DFT results

Within DFT (r2SCAN), cubic CuHS in P2_13 is found to have a volume of 15.7 Å³ per atom. Within r2SCAN+U, tetragonal KGaO2 (potassium metagallate) in I-42d is found to have a volume of 15.1 Å³ per atom. Experimentally, KGaO2 (Pbca) has a volume of 15.07 Å³/atom (diffraction). Within DFT (r2SCAN), CdSb in P21/c is found to have a computed band gap of 0.09 eV. Experimentally, CdSb (Pbca) has a band gap of 0.5 eV. monoclinic Rb2TeSe4 in C2/m was studied in DFT (r2SCAN), where its electronic permittivity equals 7.13. Within DFT-PBE, triclinic Be2PO2F5 in P1 is found to have a volume of 23.1 Å³ per atom. Within r2SCAN+U, monoclinic LiCoP2O7 in C2 is found to have a volume of 10.4 Å³ per atom. rhombohedral La2CrMoO6 in R-3 was studied in DFT (r2SCAN), where its energy of formation equals -2.98 eV per atom. SrCaSeS in P4/mmm was studied in vdW-DF-cx, where its density equals 3.77 g/cm³. Within DFT (r2SCAN), rhombohedral Mn2Rh5CuSb2 in R3m is found to have a net moment of 1.02 μB per atom. orthorhombic V2OBr2 in Fddd was studied in r2SCAN+U, where its density equals 4.90 g/cm³. hexagonal V2SbI in P-6m2 was studied in DFT (r2SCAN), where its volume equals 24.1 Å³ per atom. NaAgF4 in C2/m (along: 0 0 1) was studied in DFT (r2SCAN), where its ideal tensile strength equals 5.0 GPa and its tensile strain at the peak stress equals 20 %. orthorhombic CrO2H (chromium oxyhydroxide) in Fdd2 was studied in a learned potential, which relaxed it where DFT didn't, where its volume, as a learned potential alone relaxes it equals 9.03 Å³ per atom, its formation energy, as a learned potential alone relaxes it equals -1.807 eV per atom and its energy above rivals, as a learned potential alone relaxes it equals 88 meV per atom. Within hybrid DFT (HSE06), rhombohedral BiAlO3 in R3c is found to have a computed least direct gap of 4.09 eV. hexagonal LuTlPo2 in P6_3/mmc was studied in r2SCAN+rVV10, where its net moment equals 0.00 μB per atom. tetragonal KNiBrCl2 in P4/mmm was studied in r2SCAN+rVV10, where its largest atomic moment equals 1.48 μB, its magnetisation equals 0.00 T and its lead of parallel spins over the best other order equals -247 meV per magnetic atom. hexagonal Mn3Cu3SiAs2 in P-62m was studied in DFT (r2SCAN), where its density equals 6.82 g/cm³, its energy above competing phases equals 93 meV/atom, its cohesive energy equals 3.72 eV/atom and its states at Fermi level equals 0.26 per eV per atom. monoclinic Li3GdRh5B in P2/m was studied in DFT (r2SCAN), where its largest atomic moment equals 7.06 μB, its magnetisation equals 0.51 T and its size of the spin polarisation at Fermi level equals 16 %. Cr2MnFe2B2 in Cmmm was studied in DFT (r2SCAN), where its energy of formation equals -0.14 eV per atom. monoclinic VTcCl4F2 in C2/m was studied in r2SCAN+U, where its energy of formation equals -1.74 eV per atom. triclinic TlC4O2F2 in P-1 was studied in r2SCAN+rVV10, where its bulk modulus equals 30 GPa. monoclinic RbTlO in C2/m was studied in r2SCAN+rVV10, where its computed band gap equals 1.54 eV. Co4F15 in P1 was studied in r2SCAN+U, where its largest atomic moment equals 3.09 μB, its magnetisation equals 0.21 T and its lead of parallel spins over the best other order equals -21 meV per magnetic atom. rhombohedral CuCrSe2 (copper chromium diselenide) in R3m was studied in r2SCAN+rVV10, where its energy of formation equals -0.58 eV per atom.